1. YSc$_{2}$S$_{3}$ [No. 164]: DFT-r2SCAN K$_{0}$ 104 GPa
2. In$_{3}$GaBi [No. 11]: r2SCAN+rVV10 unscreened plasma energy of the conduction electrons 4.96 eV, smallest principal value of unscreened ħω_p 4.57 eV, lowest-energy plasmon 11.81 eV, −ε$_{1}$/ε$_{2}$ at 633 nm 0.74, absorptance averaged over the solar spectrum in the opaque limit 22 %, T$_{lum}$ (film thickness 10 nm) 10 %
3. NiRh$_{2}$Al$_{3}$ [No. 123]: DFT-r2SCAN bandwidth of hyperbolic dispersion 0.00 eV, interband ε$_{2}$ averaged over 800–2500 nm 30
4. Ti17O24N6 [C2]: r2SCAN+U slope of E$_{g}$ versus pressure -14.2 meV/GPa, calculated slope of E$_{g}$ versus the natural logarithm of volume 2.52 eV, bulk modulus of elasticity 177 GPa
5. Sr$_{3}$LaAl$_{8}$ [No. 160]: DFT-r2SCAN plasma frequency ω$_{p}$ 4.02 eV, √⟨v_F²⟩ 6.00 ×10⁵ m/s, λ × ρ$_{0}$ 18.9 ×10⁻¹⁶ Ω m², lowest Drude plasma frequency 3.66 eV, maximum Drude plasma frequency 4.19 eV, ρ$_{0λ}$ along the best axis 17.4 ×10⁻¹⁶ Ω m²
6. Mg$_{2}$MnBr$_{6}$ [No. 162]: r2SCAN+U+rVV10 K$_{0}$ 22 GPa
7. Sc$_{2}$PdSi$_{3}$ [No. 69]: DFT-r2SCAN (ρλ)_max (worst transport axis) 21.5 ×10⁻¹⁶ Ω m²
8. Ta$_{4}$Nb$_{2}$In$_{3}$C$_{3}$ [No. 15]: DFT-r2SCAN number of 5d electrons per tantalum atom in filled states 3.9, centroid of the occupied Ta 5d PDOS (E$_{F}$ = 0) -3.48 eV, number of 4d electrons per niobium atom in filled states 4.2, centroid of the occupied Nb 4d PDOS (E$_{F}$ = 0) -3.26 eV, number of 5s electrons per indium atom in filled states 1.1, centroid of the occupied In 5s PDOS (E$_{F}$ = 0) -6.31 eV
9. Ti4Ir5Ga [P4/mmm]: DFT-r2SCAN interband contribution to ε$_{2}$ at 3 eV 23, interband contribution to ε$_{2}$ at 5 eV 14
10. 2,3-dihydroxysuccinic acid [No. 4]: DFT-HSE06 calculated direct gap E$_{g}$^dir 6.12 eV, bandgap calculated with spin–orbit coupling (SOC) 6.11 eV
11. 19H-carborundum [No. 156]: DFT-r2SCAN r2SCAN gap without SOC 2.34 eV; vs measured: SiC (4H, P63mc): band gap = 3.2 eV (scanning tunnelling spectroscopy)
12. RaSi$_{7}$N$_{10}$ [No. 7]: DFT-r2SCAN mean Bader charge on radium atoms 1.63 e, mean Bader charge on silicon atoms 3.20 e, mean Bader charge on nitrogen atoms -2.40 e